First-principles data

Calculations on Ni2Co5Mn3 (P4/mmm) with DFT-PBEsol (remark: not the ground state; doubtful) yield an energy of formation of 0.04 eV/atom.

With DFT-r2SCAN, we obtain for a (110)-oriented slab of Al3Ni2Mn (approximately 8 Å thick, with In on the outermost Al sites) a net moment of 0.48 μB/atom.

With RPA@r2SCAN, we obtain for Nb5Ta (F-43m) an energy of mixing from Nb and Ta in the Fd-3m structure of -8.238 meV/atom.

Calculations on the (11-20) surface of HfWN (P3m1) (6.2 Å film) with MS1 yield a work function of 3.26 eV.

Calculations on a (010)-oriented surface of CdK2O2 (Pbcn) (9.2 Å thin film) with DFT-HSE06 yield an ionization energy of 4.01 eV.

With DFT-r2SCAN, we obtain for Ca3N2 (C2/m) an energy of formation of -0.91 eV/atom. Experiment gives Ca3N2 (Ia-3) a formation enthalpy of -431 kJ/mol (298 K, Barin thermochemical tables).

Calculations on Pd2Cu (I4/mmm) with r2SCAN+SOC yield a density of states within about 0.2 eV of the Fermi level of 1.079 states/eV per atom and a mean Fermi velocity of 3.285 10⁵ m/s.

With DFT-HSE06, we obtain for LaSbO4 (C2/c) an onset of strong absorption (10 per μm) of 5.491 eV, a reflectance at 589 nm of 9.985 %, a refractive index at 589 nm of 1.924, an extinction coefficient at 589 nm of 0.000, a refractive index at 193 nm of 2.247 and an extinction coefficient at 193 nm of 0.312.

Calculations on neutral interstitial Ge (Ge(i)) in Al3AgLa3Ge2 (P31m) (cell size N_atoms = 27) with DFT (LDA) yield a density of states within about 0.4 eV of the Fermi level of 0.414 states/eV per atom.

Calculations on NbSr6O8 (Fm-3m) with N12 yield a density of states within about 0.4 eV of the Fermi level of 0.422 states/eV per atom.

With DFT-HSE06, we obtain for the (11-20) surface of Ga3N2P (P3m1) (5.1 Å film) an ionization energy of 5.67 eV.

With DFT-HSE06, we obtain for the (110) surface of ThRhSb (F-43m) (7.0 Å film) a calculated smallest direct gap of 0.304 eV.

Calculations on Ba substituting for La in LaRh3Ga2 (P6/mmm) (1 in 6) with DFT-r2SCAN yield a density of states within about 0.4 eV of the Fermi level of 0.473 states/eV per atom.

Calculations on substitutional Ag on the Pt site (Ag(Pt)) in A15 PtMo3 (Pm-3n) (1 in every 8 substituted) with DFT-HSE06 yield a density of states within about 0.4 eV of the Fermi level of 0.763 states/eV per atom.

Calculations on the (11-20) surface of Ti2InS (R3m) (10.0 Å film) with BEEF-vdW (remark: doubtful: it includes the strain energy of another functional's geometry) yield a surface energy of 1.23 J/m2.

Calculations on In4Pt (P4/nbm) with PET-OMat-S (machine-learned potential) yield a volume of 24.9 Å³/atom.